DFT results

PBEsol run on CdZnTe₂ (cadmium zinc telluride) in No. 160, strained +4.5% in shear between [1-100] and [0001] (remark: without LO-TO splitting) finished: highest optical phonon frequency at Γ = 177 cm⁻¹
r2SCAN run on PbSnO₃ (lead tin oxide) in No. 148, 6 GPa (remark: without LO-TO splitting) finished: highest optical phonon frequency at Γ = 654 cm⁻¹
r2SCAN run on Sc₃In₂N₅ (scandium indium nitride) in No. 139 (remark: without LO-TO splitting) finished: highest optical phonon frequency at Γ = 629 cm⁻¹
r2SCAN run on Ga₅N₄Sb in No. 44, lattice parameters set to Ga₅N₄As values (remark: without LO-TO splitting) finished: highest optical phonon frequency at Γ = 675 cm⁻¹
PET-OMat-S (machine-learned potential) run on Ti₂TaAlC₂ (titanium tantalum aluminum carbide) in No. 186 (remark: without LO-TO splitting) finished: highest optical phonon frequency at Γ = 649 cm⁻¹
LDA run on MgHfN₂ (magnesium hafnium nitride) in No. 166 (remark: without LO-TO splitting) finished: highest optical phonon frequency at Γ = 659 cm⁻¹
r2SCAN+D4 run on rock-salt SrO, uniaxially strained by -0.8% along [111] (remark: without LO-TO splitting) finished: highest optical phonon frequency at Γ = 220 cm⁻¹ [experiment: unstrained SrO (Fm-3m): highest zone-centre phonon 224.2 cm⁻¹ (TO mode)]
HSE06 run on B2 NiMn in No. 221, uniaxially strained by +3% along [111] (remark: without LO-TO splitting) finished: highest optical phonon frequency at Γ = 258 cm⁻¹